Simulation summary

DFT (PBEsol) gives ordered AlSb0.25As0.75 in P-43m a bulk modulus K of 67 GPa.

PET-OMat-S (machine-learned potential) gives ordered InAs0.75Sb0.25 in Pmm2 a Debye temperature (elastic) of 217.8 K.

DFT (PBE) gives L12 MnNi3 (+2% uniaxial strain along [111]) an electronic density of states near the Fermi level (within about 0.2 eV) of 0.999 states/eV per atom, a spin polarisation in the vicinity of the Fermi level of -1.81 %, a maximum site-projected spin moment of 3.273 μB, a strain energy per atom of 4.289 meV/atom and a uniaxial stress (tension positive) of 5.917 GPa. Experiment gives unstrained MnNi3 (Pm-3m) an ordered moment of 3.18 μB (powder, for Mn, ordered, W = 0.905, neutron diffraction).

DFT (PBEsol) gives Sn5Si7 in Cm (on the lattice of Ge5Si7) a computed E_gap of 0.00 eV.

SevenNet-0 (machine-learned potential) predicts that PtAuSn8 in C222 has a wavenumber of the lowest-lying optical phonon at the Brillouin zone centre (negative if imaginary) of 21.45 cm^-1.

GW (G0W0@PBEsol) predicts that ordered MgSe0.75Te0.25 in P3m1 has a computed E_gap of 2.91 eV.

MACE-MPA-0 (machine-learned potential) gives Ba2NbSnO6 in I4/m a GH of 70.72 GPa, an aggregate Young's modulus Y (VRH) of 166.1 GPa, an elastic stiffness coefficient c11 of 178.5 GPa, an elastic stiffness coefficient c12 of 42.54 GPa, an elastic stiffness coefficient c13 of 34.52 GPa and an elastic stiffness coefficient c33 of 184.5 GPa.

HSE06@PBE gives Al4P3As in I-42m (-1% biaxial strain in the (001) plane) a computed smallest valence-to-conduction band gap at the same k-point of 2.244 eV.

PET-OMat-S (machine-learned potential) predicts that fluorite-type AuAl2 (-0.75% uniaxial strain along [001]) has a wavenumber of the lowest-lying optical phonon at the Brillouin zone centre (negative if imaginary) of 200.6 cm^-1.

r2SCAN0 gives anatase TiO2 (+3% biaxial strain in the (001) plane, other dimensions held) a computed smallest valence-to-conduction band gap at the same k-point of 4.837 eV. When unstrained TiO2 (anatase, I41/amd) is measured, the smallest direct gap is 3.98 eV (experiment quoted from earlier work).

DFT-LDA gives TaWCrAsP2 in Cm (on the lattice of TaWMoAsP2) an electronic density of states near the Fermi level (within about 0.4 eV) of 0.611 states/eV per atom.

GW (G0W0@PBE) predicts that ordered Sc0.5Ga0.5N in P3m1 has a computed smallest valence-to-conduction band gap at the same k-point of 3.203 eV.

DFT-LDA gives HfSi5C6 in P3m1 a computed E_gap of 1.08 eV.

DFT (PBE) gives ordered In0.5Ga0.5N in P3m1 (at 4 GPa) a cell volume per atom of 13.5 Å3/atom.

DFT (PBEsol) predicts that ordered Ge0.5Si0.5O2 in I4_1md (-0.5% uniaxial strain along [110]) has a computed E_gap of 3.02 eV.

GFN1-xTB (tight binding) predicts that ordered Ge0.25Si0.75 in Fmm2 (-0.5% uniaxial strain along [001]) has a strain energy per atom of 0.134 meV/atom and a uniaxial stress (tension positive) of -0.359 GPa.